We ran PET-OMat-S (machine-learned potential) on monoclinic Y3Ru2Zn4 [C2/m, #12] and found that its shear modulus (Hill average) is 27.49 GPa, its Young's modulus (Hill average) is 73.28 GPa, its Poisson's ratio (Hill average) is 0.333, its longitudinal speed of sound in a polycrystal is 4.011 km/s, its transverse speed of sound in a polycrystal is 2.007 km/s and its elastic Debye temperature is 248.0 K.

We ran LAK on LuScTa2O8 [P2] (remark: doubtful) and found that its hole mass (harmonic mean over directions) is 2.264 m_e.

We ran PET-OMat-S (machine-learned potential) on tetragonal Mo5Mn3 [P4/mmm, #123] (remark: without LO-TO splitting) and found that its highest zone-center phonon is 229 cm-1.

When monoclinic Sc4PSeS2 [P2/m, #10] is calculated with PET-OMat-S (machine-learned potential) (remark: without LO-TO splitting), the highest zone-center phonon is 346 cm-1.

When β-cristobalite SiO2 [I-42d] (-1.2% biaxial strain in the (100) plane) is calculated with DFT-LDA, the calculated smallest direct gap is 6.379 eV. When unstrained SiO2 (P42/mnm) is measured, the optical gap is 8.75 eV (single crystal, 290 K, optical absorption threshold).

When orthorhombic V5Mn6Si [Cmmm, #65] is calculated with BEEF-vdW (remark: doubtful), the density of states within about 0.4 eV of the Fermi level is 0.661 states/eV per atom, the spin polarisation near the Fermi level is -36.76 % and the largest spin moment on one atom is 1.043 μB.

We ran MACE-MPA-0+D3(BJ) (machine-learned potential) on stannite Cu2HgGeS4 [I-42m, #121] (-1% (110) biaxial strain) and found that its volume is 19.5 Å³/atom. Measurements on unstrained Cu2HgGeS4 (I-42m) find a volume of 19.84 Å³/atom (diffraction).

We ran PET-OMat-S (machine-learned potential) on orthorhombic Au2Cu2SnBi [Cmcm, #63] and found that its volume is 19.7 Å³/atom.

We ran GGA-PBEsol on Pd3Co2In2 [C2/m] (+3% biaxial strain in the (100) plane, other dimensions held) and found that its mean distance to the nearest neighbour is 2.578 Å, its shortest distance from Pd to its first shell of neighbours is 2.713 Å and its longest distance from Pd to its first shell of neighbours is 3.000 Å.

When monoclinic Mg4HgPbSe4Te2 [Cm, #8] is calculated with HSE, the calculated smallest direct gap is 2.050 eV.

When monoclinic MnCo2Ni8 [C2/m, #12] is calculated with GGA-PBEsol, the density of states within about 0.4 eV of the Fermi level is 1.271 states/eV per atom, the spin polarisation near the Fermi level is -43.13 % and the largest spin moment on one atom is 3.059 μB.

We ran mBEEF on trigonal AcAgTeO6 [P312, #149] and found that its volume is 15.0 Å³/atom.